r²SCAN run on PdW3 (P4/nmm, tetragonal) finished: modulus of rigidity (G) = 107 GPa, elastic modulus = 286 GPa
r²SCAN run on Pd2Ir3Os2(0001) (R-3m, rhombohedral) finished: specific surface energy = 1.52 J/m2
GW (G0W0@r2SCAN) run on Na2CsP11 (R32, rhombohedral), start: r²SCAN finished: calculated electronic band gap = 3.19 eV
DD-r2SCANH with spin-orbit coupling run on Zn2BeSe3 (Cc) finished: DD-r²SCANH direct–fundamental gap difference Eg,dir − Eg = 0.00 eV
r²SCAN run on Pt2NiMo3(130) (Cmmm, orthorhombic) finished: E_vac − EF = 4.63 eV
r²SCAN run on Ba4CuZn3Si19 (R3c), (21-31) surface finished: specific surface energy = 0.93 J/m2
r²SCAN run on TiMnAl (P3m1) finished: volume per atom = 15.2 A^3/atom
r2SCAN+rVV10 run on Cr6Mn4Si2Te15 (P31m, trigonal) finished: formation energy = -0.35 eV/atom
r2SCAN, quasi-harmonic to first order run on karrooite (Ti2MgO5) finished: thermal expansion coefficient along the c axis at 300 K calculated with r2SCAN = 11.0 ×10⁻⁶ K⁻¹ [experimental value: linear thermal expansion coefficient 15.64 10⁻⁶/K (pseudobrookite, along c, 298 to 873 K, in situ neutron powder diffraction)]
r²SCAN run on Cr2Be3Si (P4332) finished: modulus of rigidity (G) = 161 GPa, elastic modulus = 343 GPa
r²SCAN run on Ba2ZnB2O6 (C2/m, monoclinic) finished: formation energy = -2.72 eV/atom
HSE run on AlIn4As5 (I-4m2, tetragonal) finished: net spin moment = 0.00 Bohr magnetons per atom
r2SCAN+rVV10 run on Au3Cu2K(21-31) (P6/mmm, hexagonal) finished: specific surface energy = 1.10 J/m2
r2SCAN+U run on Ce7Ni2O16 (Cmmm) finished: formation energy = -3.29 eV/atom
r²SCAN run on ZnPt2(012) (Pnma, orthorhombic) finished: specific surface energy = 1.71 J/m2
r2SCAN+rVV10 run on Hf3InS6 (R-3, rhombohedral) finished: modulus of rigidity (G) = 20 GPa, elastic modulus = 51 GPa